compound  space group  case  functional  remark  theoretical band gap E_g [eV]  measured
Cd₂Se₃TeZn₂  R3m  (112̄0) facet, 4.2 Å thin film  HSE  -  2.91  -
TiZn₄Zr₅  P4/mmm  -  HSE  -  0.00  -
As₂CaO₈V  C2/m  (100) facet, 4.0 Å thin film  HSEsol  -  0.34  -
CuHf₄P  P4/mcc  -  HSE  -  0.00  -
Cd₄PbS₈Sn₃  Pmm2  -  DFT-LDA  -  0.00  -
HOSeY  P2₁/m  (010) facet, 17.8 Å thin film  HISS  -  3.66  -
Nb₅S₄  I4/m  (101) facet, 6.2 Å thin film  HSE  -  0.00  -
LiO₆Si₂V clinopyroxene  C2/c  (001) facet, 9.9 Å thin film  r²SCAN  doubtful  0.34  -
CuFeSb  P4/nmm  (100) surface, 3.8 Å film  HSE  -  0.00  -
GaIn₃P₄  I4̄2m  (100) facet, 8.7 Å thin film  MS-PBEl  -  1.29  In0.75Ga0.25P (P63mc): band gap 1.6 eV (nanostructure, 10 K, photoluminescence assigned to band-to-band emission)
Ge₂Y₃  P4/mbm  (101) facet, 5.5 Å thin film  AM05  -  0.00  -
Cu₂Ge  P4/nmm  (100) facet, 9.2 Å thin film  r2SCAN+SOC  -  0.00  -
NaCl-type gadolinium bismuthide  -  -  WC  -  0.00  -
Ra2AsI  R-3m  (11-20) surface, 4.9 Å film  HISS  -  1.66  -
AgCuS₄SnZn  P2₁  -  revM06  -  2.57  AgCuS4SnZn (phase not stated): band gap 1.4 eV
Ag₂InSr₂  C2/c  (010) facet, 9.1 Å thin film  DFT-LDA  -  0.00  -
PRhTi  P6̄2m  -  HSE  -  0.00  -
Ba₂HIO  C2/m  -  HISS  -  4.68  -
Cd₂Cu₄Ge₂SSeTe₆  Cm  -  DFT-LDA  -  0.00  -
VW  -  (100) slab, thickness ≈ 8 Å  BEEF-vdW  -  0.00  -
LaAgF4  P4/mmm  (101) surface, 6.6 Å film  r²SCAN  -  3.42  -
AgCNO  P2₁/m  -  rev-vdW-DF2  -  2.05  -
Ba2LaRh  P4/nmm  (100) surface, 12.3 Å film  HISS+SOC  -  0.00  -
AuBi₂In₈  -  (100) slab, thickness t ≈ 8 Å (ordered-cell indices)  HSE  -  0.00  -
Al₂BiSb  I4̄2d  (110) facet, 8.8 Å thin film  HSE  -  1.12  -
As₂La₂Rh  P6₃/mmc  (112̄0) facet, 8.5 Å thin film  rev-vdW-DF2  -  0.00  -
CdHgS₃SeZn₂  Cm  -  TPSSh  -  1.57  -
AgCuLa₂  Pmn2₁  -  HISS+SOC  -  0.00  -
Co₄Cu₄Ru  I4/mmm  -  HSE  -  0.00  -
Hf₅In₃  P4/mmm  (110) facet, 8.7 Å thin film  HSE  -  0.00  -
ScHfIrPd  F-43m  (110) surface, 9.2 Å film  HSE  -  0.00  -
LaPd₂Zr  P4/mmm  -  AM05  -  0.00  -